Computed values

| Crystal | Symmetry | Case | Method | Remark | Result | measured |
|---|---|---|---|---|---|---|
| TlCrSnS4 | Pm, No. 6 | - | HSE06 | - | computed energy band gap 1.2 eV | - |
| zirconium nitride | R-3m, No. 166 | - | r²SCAN | - | atomic volume 12 Å³/atom | ZrN (Fm-3m): volume 11.99 Å³/atom (diffraction) |
| MgGa2GeN4 | Pmn21, No. 31 | - | r2SCAN+rVV10 | - | net spin moment 0.0 μB/atom | - |
| KCuMgSiS4 | Pc, No. 7 | - | r²SCAN | - | net spin moment 0.0 μB/atom | - |
| CuB6AsSe | Pmna, No. 53 | - | r²SCAN | - | density ρ 4.30 g cm⁻³; signed distance to the hull of all other phases (positive above) 171 meV/atom; E_coh 5.20 eV/atom | - |
| Bi2MgO2F4 | Pbca, No. 61 | - | HSE06 | - | computed energy band gap 4.4 eV | - |
| Sc7Ti2TaN10 | P63/mmc, No. 194 | - | r²SCAN | - | density ρ 5.64 g cm⁻³; signed distance to the hull of all other phases (positive above) 7 meV/atom; E_coh 6.73 eV/atom; density of states at the Fermi energy 0.14 per eV per atom | - |
| MgCd2ZnSb4 | P21, No. 4 | - | r²SCAN | - | atomic volume 28 Å³/atom | - |
| CuAlGeSiN4 | Pc, No. 7 | - | r2SCAN+rVV10 | - | heat of formation -0.8 eV/atom | - |
| MgHfTaN3 | P-6m2, No. 187 | - | r²SCAN | - | bulk modulus 233 GPa | - |
| NdCr19O48 | R3, No. 146 | - | r2SCAN+U | - | atomic volume 15 Å³/atom | - |
| HfTaNb2 | Fm-3m, No. 225 | - | isotropic Eliashberg theory in PBEsol | - | isotropic Migdal–Eliashberg critical temperature 20.2 K | - |
| Cu7AgP16 | P1, No. 1 | temperature: 600, bands: hse06, carriers: holes, doping: 19 | strained cells' stresses (r2SCAN) | - | longitudinal elastic constant supplied to AMSET 162 GPa | - |
| Si3C | P-4m2, No. 115 | - | time-dependent r2SCAN | - | energy of the dominant peak in the electron energy-loss spectrum from time-dependent DFT 19.0 eV | - |
| CsIn2SbAs | Pmmn, No. 59 | - | PBEsol | - | bulk modulus 21 GPa | - |
| trifluoramine oxide | R3m, No. 160 | - | r2SCAN+rVV10 | - | heat of formation -0.6 eV/atom | - |
| AlTa4S8 | F-43m | - | Meep, on r2SCAN | - | dense-line contrast of the mask 99.0 %; reticle-induced offset in best focus between two pitches 8.3 nm | - |
| tellurium dioxide(11-21) slab | P3221, No. 154 | - | r²SCAN | perhaps lowered by a distortion | surface energy γ 0.2 J m-2 | - |
| HfZr2N3 | P-3m1, No. 164 | - | r²SCAN | - | atomic volume 12 Å³/atom | - |
| B2P2O7F2 | P1 | - | r²SCAN | - | optical dielectric constant 2.32; wavenumber of the lowest optical phonon at the Γ point 83 1/cm; maximum phonon frequency ω_max at Γ (with NAC) 1288 1/cm | - |
| Cu5HgSn2Te4Se4(10-1) slab | P2, No. 3 | - | r²SCAN | - | surface energy γ 0.4 J m-2 | - |
| thallium indium disulfide-III | P63/mmc, No. 194 | - | r²SCAN | - | density ρ 6.59 g cm⁻³; signed distance to the hull of all other phases (positive above) -21 meV/atom; E_coh 3.30 eV/atom | - |
| K5InSe4 | Pbca | (110) surface | r2SCAN+rVV10 | - | surface energy γ 0.3 J m-2 | - |
| CaMg2P2 | P-3m1, No. 164 | - | HSE06 | - | κ_ph(300 K) along a from HSE06 Boltzmann transport calculations 8.29 W m⁻¹ K⁻¹; lattice thermal conductivity κ_b at 300 K from HSE06 BTE calculations 8.29 W m⁻¹ K⁻¹; κ_L along c at 300 K (HSE06, phonon BTE) 7.21 W m⁻¹ K⁻¹; cutoff MFP giving half of the total lattice thermal conductivity at 300 K by the BTE with the HSE06 hybrid functional 28.9 nm; average isotopically pure lattice thermal conductivity at 300 K (BTE, HSE06) 8.13 W m⁻¹ K⁻¹; relative weight of four-phonon processes in the scattering of heat-conducting phonons at 300 K with the HSE06 hybrid functional 6 % | - |